crystal; symmetry; case; method; remark; result; experiment
trigonal YScAlN3; P3m1, No. 156; on the lattice of YScGaN3; PET-MAD-S 1.6 (machine-learned potential); -; "Hill shear modulus 100.5 GPa; E_Hill 251.1 GPa; c11 315.5 GPa; c12 109.1 GPa; c13 66.41 GPa; c33 389.6 GPa"; -
wurtzite gallium(III) arsenide; P6_3mc, No. 186; -; GFN1-xTB (tight binding); -; "Hill shear modulus 29.91 GPa; E_Hill 76.13 GPa; energy difference ΔE with respect to the zincblende phase 4.25 meV per atom; VRH Poisson's ratio 0.273; estimated Vickers hardness (empirical correlation) 4.516 GPa; longitudinal wave velocity of the polycrystalline aggregate 4.381 km s⁻¹"; GaAs (F-43m): shear modulus = 46.6 GPa, Young's modulus = 119 GPa (single crystal), Poisson's ratio = 0.24, Knoop hardness = 750 kgf/mm² (50 g load), longitudinal speed of sound = 5.12 km/s
indium(III) antimonide-I; -; -; r2SCAN+D3(BJ); -; "Hill shear modulus 22.91 GPa; E_Hill 58.79 GPa; c11 65.35 GPa; c12 35.07 GPa; c44 30.24 GPa; VRH Poisson's ratio 0.283"; shear modulus = 23 GPa (isotropic average), Young's modulus = 61.9 GPa (zincblende, isotropic polycrystal average), C11 = 67.2 GPa (ZnS type, single crystal, adiabatic), C12 = 36.7 GPa (ZnS type, single crystal, adiabatic), C44 = 30.2 GPa (cubic ZnS structure), Poisson's ratio = 0.298 (isotropic average of measured elastic constants)
trigonal Ga6N5P; P3m1, No. 156; -; PET-OMAD-S (machine-learned potential); -; "Hill shear modulus 79.26 GPa; E_Hill 202.6 GPa; c11 254.3 GPa; c12 111.0 GPa; c13 81.77 GPa; c33 313.7 GPa"; -
GeSiS2Se2; P1; P1 order with 58% unlike pairs; PET-OMAD-S (machine-learned potential); -; "Hill shear modulus 13.81 GPa; E_Hill 33.89 GPa; ω_max(Γ) of the simulation cell 520.7 cm^-1; energy relative to the C2 ordering with 67% unlike pairs 0.273 meV per atom; VRH Poisson's ratio 0.227; longitudinal wave velocity of the polycrystalline aggregate 3.271 km s⁻¹"; -
rhombohedral KTiPI; R3m, No. 160; -; MACE-MPA-0 (machine-learned potential); -; "Hill shear modulus 17.75 GPa; E_Hill 45.79 GPa; c11 65.54 GPa; c12 18.08 GPa; c13 24.20 GPa; c33 63.14 GPa"; -
cubic Sc2Os2O7; Fd-3m, No. 227; -; SevenNet-0 (machine-learned potential); -; "Hill shear modulus 71.21 GPa; E_Hill 191.6 GPa; c11 311.8 GPa; c12 154.0 GPa; c44 66.49 GPa; VRH Poisson's ratio 0.345"; -
wurtzite carborundum; -; -; DFT (LDA); -; "Hill shear modulus 198.3 GPa; E_Hill 461.9 GPa; c11 531.1 GPa; c12 108.7 GPa; c13 52.11 GPa"; "SiC (alpha, P63mc): shear modulus = 186 GPa (293 K); SiC (phase not stated): Young's modulus = 470 GPa (whisker)"
VNi3GeSi3; Pm; -; PET-OMat-S (machine-learned potential); -; "Hill shear modulus 51.22 GPa; E_Hill 136.8 GPa; VRH Poisson's ratio 0.336; longitudinal wave velocity of the polycrystalline aggregate 5.806 km s⁻¹; shear sound speed (polycrystalline) 2.886 km s⁻¹; ΘD (elastic) 410.5 K"; -
orthorhombic MgZnSi4O10; Amm2, No. 38; -; SevenNet-0 (machine-learned potential); -; "Hill shear modulus 76.47 GPa; E_Hill 196.0 GPa; VRH Poisson's ratio 0.282; longitudinal wave velocity of the polycrystalline aggregate 8.096 km s⁻¹; shear sound speed (polycrystalline) 4.464 km s⁻¹; ΘD (elastic) 692.3 K"; -
Sr2RuFeO6; Fm-3m; -; DFT-r2SCAN; -; "Hill shear modulus 93.40 GPa; E_Hill 236.9 GPa; c11 295.9 GPa; c12 107.6 GPa; c44 92.88 GPa; max. atomic spin moment ms 3.854 μ_B"; -
FeNi3S8; R-3; -; MACE-MPA-0 (machine-learned potential); -; "Hill shear modulus 66.27 GPa; E_Hill 166.6 GPa; c11 207.6 GPa; c12 72.39 GPa; c13 66.80 GPa; c33 200.8 GPa"; -
trigonal HfSiC2; P3m1, No. 156; -; SevenNet-0 (machine-learned potential); -; "Hill shear modulus 61.03 GPa; E_Hill 165.8 GPa; c11 307.4 GPa; c12 139.0 GPa; c13 136.2 GPa; c33 312.5 GPa"; -
Ru; Im-3m; -; SevenNet-l3i5 (machine-learned potential); doubtful: the cell is unstable against strain in DFT; "Hill shear modulus 43.46 GPa; E_Hill 123.8 GPa; c11 276.0 GPa; c12 273.7 GPa; c44 139.2 GPa"; "Ru (P63/mmc): Young's modulus = 430 GPa; Ru (hcp, P63/mmc): shear modulus = 170 GPa (298 K, annealed)"
cubic nickel monoxide; F-43m, No. 216; -; SevenNet-0 (machine-learned potential); -; "Hill shear modulus 15.14 GPa; E_Hill 43.60 GPa; c11 137.0 GPa; c12 112.0 GPa; c44 17.22 GPa"; NiO (Fm-3m): shear modulus = 90.77 GPa (single crystal, 298 K), Young's modulus = 220 GPa (298 K, fully dense)
monoclinic ScSbSe2Te; P2/m, No. 10; -; PET-MAD-S 1.6+D3(BJ) (machine-learned potential); -; "Hill shear modulus 20.62 GPa; E_Hill 51.03 GPa; VRH Poisson's ratio 0.237"; -
trigonal RhNi2; P-3m1, No. 164; -; MACE-MPA-0 (machine-learned potential); -; "Hill shear modulus 103.9 GPa; E_Hill 269.5 GPa; c11 377.3 GPa; c12 155.4 GPa; c13 129.9 GPa; c33 406.8 GPa"; -
GeBi2S4; R-3m; -; DFT (LDA); doubtful: it relaxed to a cell whose proportions differ from the given one's by over 8%; "Hill shear modulus 12.00 GPa; E_Hill 33.67 GPa; c11 85.52 GPa; c12 60.05 GPa; c13 44.97 GPa; c33 64.25 GPa"; -
trigonal Ba2SrZr3O9; P-3m1, No. 164; -; SevenNet-l3i5 (machine-learned potential); -; "Hill shear modulus 85.39 GPa; E_Hill 215.4 GPa; VRH Poisson's ratio 0.261; longitudinal wave velocity of the polycrystalline aggregate 6.819 km s⁻¹; shear sound speed (polycrystalline) 3.877 km s⁻¹; ΘD (elastic) 518.0 K"; -
NaCl-type rubidium hydride; -; -; DFT-PBE; -; "Hill shear modulus 8.28 GPa; E_Hill 19.80 GPa; c11 24.11 GPa; c12 4.23 GPa; c44 7.32 GPa"; -
cristobalite-like boron orthophosphate; -; -; DFT-r2SCAN; -; "Hill shear modulus 65.79 GPa; E_Hill 147.1 GPa; c11 159.1 GPa; c12 -38.87 GPa; c13 50.74 GPa"; -
cubic elemental iron; Fm-3m, No. 225; -; SevenNet-l3i5 (machine-learned potential); -; "Hill shear modulus 68.87 GPa; E_Hill 174.1 GPa; c11 139.7 GPa; c12 114.8 GPa; c44 174.4 GPa; VRH Poisson's ratio 0.264"; "Fe (Im-3m): Young's modulus = 211.4 GPa (293 K, soft iron); Fe (α bcc, Im-3m): shear modulus = 82 GPa; Fe (α, Im-3m): Poisson's ratio = 0.28 (293 K)"
Zr2In3Al3; P-4m2; -; PET-OMAD-S (machine-learned potential); -; "Hill shear modulus 37.71 GPa; E_Hill 99.51 GPa; c11 125.3 GPa; c12 72.82 GPa; c13 75.76 GPa; c33 126.2 GPa"; -
Cs2LiLaI6; Fm-3m; -; MACE-MPA-0+D3(BJ) (machine-learned potential); -; "Hill shear modulus 8.04 GPa; E_Hill 20.82 GPa; c11 27.36 GPa; c12 11.68 GPa; c44 8.18 GPa"; -
trigonal Ti3Fe6Sn2C; P-3m1, No. 164; -; PET-OMat-S (machine-learned potential); -; "Hill shear modulus 67.41 GPa; E_Hill 177.5 GPa; c11 238.9 GPa; c12 113.9 GPa; c13 107.8 GPa; c33 328.8 GPa"; -
monoclinic TaW2Ge3Si3; Cm, No. 8; -; PET-OMAD-S (machine-learned potential); -; "Hill shear modulus 139.2 GPa; E_Hill 334.2 GPa"; -
orthorhombic Pt2Pd2GeSn; Pmmm, No. 47; -; SevenNet-l3i5 (machine-learned potential); -; "Hill shear modulus 23.95 GPa; E_Hill 67.37 GPa; VRH Poisson's ratio 0.407; longitudinal wave velocity of the polycrystalline aggregate 3.572 km s⁻¹; shear sound speed (polycrystalline) 1.417 km s⁻¹; ΘD (elastic) 180.9 K"; -
Na3Li3Bi2; P3m1; -; PET-MAD-S 1.6 (machine-learned potential); -; "Hill shear modulus 12.89 GPa; E_Hill 31.54 GPa; c11 41.92 GPa; c12 16.20 GPa; c13 1.48 GPa; c33 49.52 GPa"; -
tetragonal Cd2SeTe; P-4m2, No. 115; -; PBE+D3(BJ); -; "Hill shear modulus 13.18 GPa; E_Hill 36.07 GPa; structural energy difference relative to the R3m form -3.77 meV per atom"; -
Ga5PAs4; I-4m2; -; GFN1-xTB (tight binding); -; "Hill shear modulus 29.97 GPa; E_Hill 76.79 GPa; c11 103.2 GPa; c12 27.91 GPa; c13 44.10 GPa; c33 87.37 GPa"; -
Nb2Se5; I4/mmm; -; SevenNet-0 (machine-learned potential); -; "Hill shear modulus 14.82 GPa; E_Hill 40.46 GPa; c11 85.10 GPa; c12 62.86 GPa; c13 37.65 GPa; c33 46.77 GPa"; -
rhombohedral TiNb2Mo3Co7; R3m, No. 160; -; MACE-MPA-0 (machine-learned potential); -; "Hill shear modulus 76.93 GPa; E_Hill 203.0 GPa; c11 291.5 GPa; c12 133.2 GPa; c13 128.1 GPa; c33 328.2 GPa"; -